Calculated properties

HISS gives silicon dioxide (P2₁/c, No. 14) ((001) biaxial strain, ε = -1.6%) a calculated Eg (direct) of 8.624 eV. In the lab, unstrained SiO2 (P42/mnm) shows an optical gap of 8.75 eV (single crystal, 290 K, optical absorption threshold). B3PW91 predicts that LaAlO3 (R-3) has a calculated Eg (direct) of 6.160 eV. In experiments on LaAlO3 (perovskite, R-3c), the band gap is 5.6 eV. DFT-HSE06 gives BaBe₂P₂ (I4/mmm, No. 139) a calculated Eg (direct) of 0.974 eV. DSH gives Na₃Sr₃AsSb₂ (P-62m, No. 189) (pressure: 4.5 GPa) a calculated Eg (direct) of 1.947 eV. HISS predicts that GeTiO₃ (R-3, No. 148) has a calculated Eg (direct) of 3.058 eV. RS-DDH gives GeAsSe (Pnna, No. 52) (+0.75% uniaxial strain parallel to [010]) a calculated Eg (direct) of 2.247 eV. TM gives Ca₃VO₄ (P2/c, No. 13) a calculated Eg (direct) of 1.474 eV. DFT (LDA) predicts that scheelite-type barium tungstate has a calculated Eg (direct) of 4.857 eV.